BaAgH3 [Pm-3m]
functional: DFT-r2SCAN
energy of formation: -0.34 eV/atom

PbLuCuS3 [Cmcm, No. 63]
functional: r2SCAN+rVV10
static permittivity: 72.3

Y3GeC [Pm-3m, No. 221]
functional: r2SCAN, from the optical spectrum
plasma energy of the free electrons: 3.44 eV

hafnium disulfide (HfS2) [Pa-3, No. 205]
functional: r2SCAN+rVV10
remark: without LO-TO splitting
top optical phonon: 360 cm-1
measured: HfS2 (1T, P-3m1): highest zone-centre phonon = 340.2 cm⁻¹ (300 K, Raman scattering)

Rh2In9 [P2_1/c, No. 14]
functional: DFT-r2SCAN
width of the hyperbolic range of photon energy: 0.00 eV
chroma C*: 2
lightness L*: 85
redness a*: -1
yellowness b*: 2
least plasma energy over polarisations: 2.69 eV

NiAs-type scandium monotelluride
functional: r2SCAN, for the best-conducting or the mean polarisation
energy of the lowest plasmon for the best-conducting or the mean polarisation: 1.99 eV

BaPb [Cmcm, No. 63]
functional: isotropic Eliashberg theory in PBEsol
superconducting temperature by isotropic Eliashberg theory: 0.0 K

hydrogen chloride (HCl) [Cmc2_1, No. 36]
functional: DFT (LDA)
depth of absorption at 30.4 nm by TDDFT: 355.9 nm
depth of absorption at 58.4 nm by TDDFT: 12.8 nm
reflectance at 30.4 nm by TDDFT: 0.22 %
reflectance at 58.4 nm by TDDFT: 5.9 %
depth of absorption at 30.4 nm over that at 58.4 nm: 27.7

KLiHfSe3 [Cmcm, No. 63]
functional: r2SCAN, of the electrons alone
refractive index: 2.523
birefringence: 0.676

RbSrSb [Pnma, No. 62]
functional: DFT-r2SCAN
mean electron mass: 0.30 m_e

BaSb2 [P2_1/m, No. 11]
functional: PBEsol, harmonic
lowest optical phonon at Γ (negative if imaginary) by PBEsol: 45 cm⁻¹
highest phonon at Γ without the LO shift by PBEsol: 155 cm⁻¹
lowest phonon among the waves that double the cell (negative if imaginary) by PBEsol: -8 cm⁻¹
most imaginary phonon (negative, or 0 if there is none) by PBEsol: -8 cm⁻¹
top of the phonon spectrum by PBEsol: 163 cm⁻¹

CsPd5BiS2 [Amm2]
functional: r2SCAN+rVV10
net moment: 0.00 μB/atom

CaWP2 [P6_3/mmc, No. 194]
functional: r2SCAN+rVV10
density: 6.61 g/cm³
energy above competing phases: 58 meV/atom
cohesive energy: 5.24 eV/atom
states at Fermi level: 0.07 per eV per atom

Li2PbGeS4 [I-42m]
functional: r2SCAN+rVV10
net moment: 0.00 μB/atom

LiScIn2Br6 [Fm-3m, No. 225]
functional: r2SCAN+rVV10 with independent particles and HSE06's gap, at 589 nm
birefringence at 589 nm, if that lies below the direct gap: 0.000
refractive index at 589 nm, if that lies below the direct gap: 2.21

KNaZnO2 [C2/m, No. 12]
functional: DFT-r2SCAN
density-of-states mass of the electrons: 0.37 mₑ
electron mass in the lightest direction: 0.34 mₑ
electron mass in the heaviest direction: 0.40 mₑ
electrons' distance to the next band at their edge: 3.75 eV
density-of-states mass of the holes: 3.84 mₑ
hole mass in the lightest direction: 1.87 mₑ